1. AgAu<sub>6</sub>Cd<sub>2</sub>In (No. 47), spin-unpolarized: r2SCAN+rVV10 density 15.00 g/cc, E<sub>coh</sub> 3.29 eV per atom, density of states at the Fermi level 0.282 per eV per atom
2. Mn<sub>3</sub>RuH (No. 123): DFT-r2SCAN E<sub>f</sub> -0.05 eV per atom
3. MgScHfTiO6 (R3), pH: 7: a Pourbaix diagram (r2SCAN, with tabulated energies of ions and oxides) thermodynamic driving force for aqueous decomposition at pH 7 and a potential of 1.23 V 0.32 eV per atom, atomic fraction lost to dissolution or gas evolution at pH 7 and 1.23 V (excluding O and H) 25 %, volume ratio of oxygen-containing solid products to the parent phase at pH 7 and 1.23 V 0.9
4. Ta<sub>2</sub>Fe<sub>3</sub>Ga (No. 166): DFT-r2SCAN mean atomic volume 13.7 Å³ per atom
5. hexagonal PrCo3Cu2 (No. 191): DFT-r2SCAN bulk elastic modulus 118 GPa
6. Mn<sub>4</sub>CuZnGa<sub>2</sub> (No. 166): DFT-r2SCAN (remark: the magnetic order is undecided) net spin moment 0.00 Bohr magnetons per atom
7. FeCoAg<sub>2</sub> (No. 99): DFT-r2SCAN mean atomic volume 14.3 Å³ per atom
8. GdBi<sub>3</sub>O<sub>6</sub> (No. 121): r2SCAN+rVV10 (remark: the magnetic order is undecided) maximum local moment m<sub>max</sub> 6.86 Bohr magnetons, net magnetization 0.00 T, min(E<sub>non</sub>-FM) − E<sub>FM</sub> -1 meV per magnetic atom